At the r²SCAN level, Fe2Pd5 (space group C2/c) shows a shear modulus of 50 GPa and a Young's modulus of 138 GPa.
According to PBEsol, Ni3Rh5 (space group Cmmm, orthorhombic) has a bulk modulus of 256 GPa.
At the r2SCANh level, In2AlP3 (space group Imm2) shows a theoretical band gap of 2.3 eV.
According to r2SCAN+U, YMoO3 (space group Pnma, orthorhombic) (remark: without scattering by spins) has a lattice thermal conductivity along a at 300 K by the Boltzmann equation in r2SCAN+U of 2.29 W/(m K), a lattice thermal conductivity along b at 300 K by the Boltzmann equation in r2SCAN+U of 1.99 W/(m K), a lattice thermal conductivity along c at 300 K by the Boltzmann equation in r2SCAN+U of 1.62 W/(m K), a lattice thermal conductivity in its best direction at 300 K by the Boltzmann equation in r2SCAN+U of 2.29 W/(m K) and a mean lattice thermal conductivity with one isotope of each element at 300 K by the Boltzmann equation in r2SCAN+U of 1.98 W/(m K).
According to r2SCAN+rVV10, NdSCl (space group P2_1/c, monoclinic) has a bulk modulus of 49 GPa.
At the r²SCAN level, Sc5Co4Ag (space group P4/mmm, tetragonal) shows a formation energy of -0.3 eV/atom.
According to r²SCAN, Ni3Pt4Ga (space group I4/mmm, tetragonal) has a magnetic moment of 0.4 μB/atom.
At the r²SCAN level, CaTi2N3 (space group P-3m1, trigonal) (spin-orbit: if heavy) shows a logarithmic mean energy of the phonons that couple in r2SCAN, with any correction for spin-orbit coupling of 29.0 meV, a London penetration depth without defects in r2SCAN, with any correction for spin-orbit coupling of 68 nm, a coherence length without defects in r2SCAN, with any correction for spin-orbit coupling of 30 nm, a spread of the superconducting gap over the Fermi surface in r2SCAN, with any correction for spin-orbit coupling of 22 %, a product of λ and the phonons' mean square energy in r2SCAN, with any correction for spin-orbit coupling of 1086 meV² and a depairing current density without defects of 72.5 MA/cm².
According to r²SCAN, Li2EuGeSe4 (space group I-42m, tetragonal) has a theoretical band gap of 0.2 eV.
According to HSE06 with spin-orbit coupling where it matters, at 300 K, CuIn3Sb2Te2 (space group P-4m2, tetragonal) (carriers: electrons) has a density-of-states mass of the electrons in HSE06 of 0.04 mₑ.
When PdCd (P4/mmm) is measured, the volume is 16.64 Å³/atom (diffraction). According to r²SCAN, L10 PdCd has a volume of 17 Å³/atom.
According to Meep, on r2SCAN, Ta2MnAl3 (space group P6_3/mmc, hexagonal) has a wire-grid extinction ratio at 365 nm of 31.5 dB and a wire-grid transmittance at 365 nm of 65 %.
At the r2SCAN+rVV10 level, Ba2VBr6 (space group P2_1/c, monoclinic) shows a volume of 31 Å³/atom.
At the r2SCAN+rVV10 level, Ga4GeSb2S (space group I-42m, tetragonal) shows a lattice thermal conductivity along a at 300 K by the Boltzmann equation in r2SCAN of 8.91 W/(m K), a lattice thermal conductivity along b at 300 K by the Boltzmann equation in r2SCAN of 8.91 W/(m K), a lattice thermal conductivity along c at 300 K by the Boltzmann equation in r2SCAN of 8.05 W/(m K), a free path beyond which half of the heat is carried at 300 K by the Boltzmann equation in r2SCAN of 114.7 nm, a mean lattice thermal conductivity with one isotope of each element at 300 K by the Boltzmann equation in r2SCAN of 8.73 W/(m K) and a share of the heat-carrying phonons' scattering that is by four-phonon collisions at 300 K by the Boltzmann equation in r2SCAN of 11.4 %.
At the Meep, on r2SCAN level, ZnBiSb (space group P1, triclinic) shows a wire-grid extinction ratio at 193 nm of 8.0 dB and a wire-grid transmittance at 193 nm of 27 %.
At the HSE06 level, Cs3ErTe3 (space group C2/m, monoclinic) (remark: 4f moments left out) shows a magnetic moment of 0.0 μB/atom.
In experiments on Bi2O3 (P21/c), the refractive index is 2.42 (α (bismite), at 589 nm). At the r2SCAN with independent particles and HSE06's gap, at long wavelengths level, alpha-bismuth trioxide shows a long-wave birefringence by independent particles of 0.107 and a long-wave refractive index by independent particles of 2.33.
According to PBEsol, Hf3AlO (space group Cmcm, orthorhombic) has a shear modulus of 84 GPa and a Young's modulus of 215 GPa.
At the r²SCAN level, Y2Ni2Sn (space group Immm, orthorhombic) shows a density of 6.93 g/cm³, an energy above competing phases of 19 meV/atom, a cohesive energy of 4.75 eV/atom and a states at Fermi level of 0.67 per eV per atom.
According to PBEsol, the (110) surface of Sc2Ir6B (space group Fm-3m, cubic) has a surface energy of 2.9 J/m2.
At the self-consistent phonons (a learned potential corrected by r2SCAN, on DFT's structure as the potential relaxed it when warm) level, Ta4N5 (space group I4/m) (temperature: 300) shows a lowest static frequency in the superlattice at 300 K by SCPH in a potential corrected to r2SCAN of 67 cm⁻¹, a static frequency of the softest mode that doubles the cell at 300 K by SCPH in a potential corrected to r2SCAN of 79 cm⁻¹, a static frequency of the lowest optical mode at Γ at 300 K by SCPH in a potential corrected to r2SCAN of 101 cm⁻¹, an anharmonicity σ, with zero-point motion, at 300 K by SCPH in a potential corrected to r2SCAN of 0.18, a volume at 300 K by SCPH in a potential corrected to r2SCAN of 11.26 Å³ per atom and a vibrational free energy at 300 K by SCPH in a potential corrected to r2SCAN of 39.4 meV per atom.
At the r²SCAN level, YZrNi2 (space group Amm2, orthorhombic) shows a volume of 18 Å³/atom.
According to r2SCAN+rVV10 with independent particles and HSE06's gap, where absorption reaches 1 per μm, K2AgIrBr6 (space group P-3m1, trigonal) (remark: by direct transitions alone, 0.44 eV above the indirect gap) has a photon energy at which absorption reaches 1 per μm of 3.19 eV.
At the r2SCAN+rVV10 level, CeS2Br2 (space group C2/m, monoclinic) shows a shear modulus of 8 GPa and a Young's modulus of 20 GPa.
According to r2SCAN+rVV10, Bi2Sn3Te6 (space group R-3m, rhombohedral) has a volume of 33 Å³/atom.
At the a fit to the RPA's screening (on r2SCAN's bands) level, Ca2CdSb2 (space group Pnma, orthorhombic) shows an inverse range of the screening of 1.19 Å⁻¹.
According to r²SCAN, Ta3NbC2 (space group P3m1) has a density of 13.16 g/cm³, an energy above competing phases of 2 meV/atom, a cohesive energy of 8.26 eV/atom and a states at Fermi level of 0.22 per eV per atom.
At the ensemble Monte Carlo (on r2SCAN's valleys corrected by HSE06, with an input set by hand) level, Ag2CdSiTe2Se2 (space group C2) (bands: hse06, direction: fastest, kelvin: 300, field: 20, length: 50, alpha: 5, height: 0.17) (remark: with an input chosen by hand) shows a maximum drift velocity of electrons of 0.85 10⁷ cm/s, a field at which electrons reach 90% of their maximum velocity of 13 kV/cm, a fall of the electrons' velocity between the field of its maximum and twice that field of 13 %, a drift velocity of electrons at 20 kV/cm of 0.848 10⁷ cm/s, a mean energy of electrons at 20 kV/cm of 0.124 eV and a mean velocity of electrons over their first 50 nm at 20 kV/cm of 0.92 10⁷ cm/s.
According to DD-r2SCANH with spin-orbit coupling, Be2GeSiN4 (space group Pc) has an excess of the least direct gap over the band gap by DD-r2SCANH of 0.04 eV.
At the TASK level, Ag2MgGeTe4 (space group I-42m) shows a theoretical excess of the least direct gap over the band gap in TASK of 0.00 eV.
According to full matrix elements in PBEsol, on HSE06's bands, Mg2Sn2As3P (space group C2, monoclinic) has a hole mobility from full matrix elements of 210 cm²/(V s).
According to r²SCAN, LaMnN3 (space group C2/m, monoclinic) has a magnetic moment of 0.0 μB/atom.